formula & space group & case & theory & remark & V/N [Å³ per atom] & measured \\
\hline
LaYO3 & R-3 & - & r2SCAN meta-GGA & - & 16.0 & - \\
CaNbNO$_2$ & I4cm, #108 & - & vdW-DF3-opt1 & - & 12.2 & - \\
Fe$_4$AsP$_3$Te$_4$ & P1, #1 & - & GGA-PBEsol & - & 16.4 & - \\
RuCo$_2$Ga & Fm-3m, #225 & - & SOGGA & - & 12.0 & - \\
YFe$_2$Ga$_2$C & P4/mmm, #123 & +1.5% biaxial strain in the (001) plane & HSE06 hybrid DFT & - & 13.6 & - \\
Ta$_3$Ru$_4$Cu & Pmmm, #47 & +3% uniaxial strain along [001] & r2SCAN meta-GGA & - & 15.2 & - \\
Ag$_4$In & C2/m, #12 & - & r2SCAN meta-GGA & - & 18.1 & - \\
Au$_2$Ga & P6$_3$/mmc, #194 & - & HSE06 hybrid DFT & - & 19.1 & Au2Ga (Cmc21): volume = 16.81 Å³/atom (diffraction) \\
Pd$_7$Cu & Fm-3m, #225 & - & HSE06 hybrid DFT & - & 14.6 & - \\
CsSrCO$_3$F & P-6m2, #187 & +0.75% biaxial strain in the (11-20) plane & SevenNet-0 (machine-learned potential) & - & 18.4 & - \\
LaFe$_2$Ge & R-3m, #166 & - & HSE06 hybrid DFT & - & 20.7 & - \\
SrRh$_2$SiAs & I4mm, #107 & - & r2SCAN meta-GGA & - & 18.5 & - \\
Sb$_2$O$_3$ (antimony(III) oxide) & P-42$_1$c, #114 & - & GGA-PBEsol & - & 15.6 & Sb2O3 (Fd-3m): volume = 17.17 Å³/atom (diffraction) \\
CuS$_2$Cl & C222$_1$, #20 & - & rVV10 & - & 22.9 & - \\
CdI2-type zirconium ditelluride & - & +1% uniaxial strain along [11-20] & HSE06+D3(BJ) & - & 27.9 & - \\
Cu3TaSe3Te & R3m & - & r2SCAN meta-GGA & - & 23.7 & - \\
LiNbO3-type magnesium titanate & R3c, #161 & - & HISS & - & 10.0 & MgTiO3 (R-3): volume = 10.26 Å³/atom (diffraction) \\
Mg$_2$Pd$_3$Sn & P-3m1, #164 & - & optB88-vdW & - & 16.7 & - \\
BaCu2GeSe4 & I222 & +0.75% biaxial strain in the (001) plane & DFT-LDA & - & 24.1 & - \\
Mg$_2$CuSn & P4/mmm, #123 & - & HSE06 hybrid DFT & doubtful: it relaxed to a cell whose proportions differ from the given one's by over 8% & 19.6 & - \\
3R-ZIS & - & +1% biaxial strain in the (0001) plane & PET-OMAD-S+D3(BJ) (machine-learned potential) & - & 21.9 & unstrained ZnIn2S4 (R3m): volume = 22.65 Å³/atom (diffraction) \\
zinc-blende mercury selenide & - & -0.5% uniaxial strain along [111] & MACE-MPA-0 (machine-learned potential) & - & 31.0 & unstrained HgSe (F-43m): volume = 27.98 Å³/atom (diffraction) \\
MgCuAl & Imma & at 5 GPa & vdW-DF2 & - & 15.6 & - \\
Li$_3$EuBi$_2$S$_6$ & C2/m, #12 & - & HSE06 hybrid DFT & - & 21.3 & - \\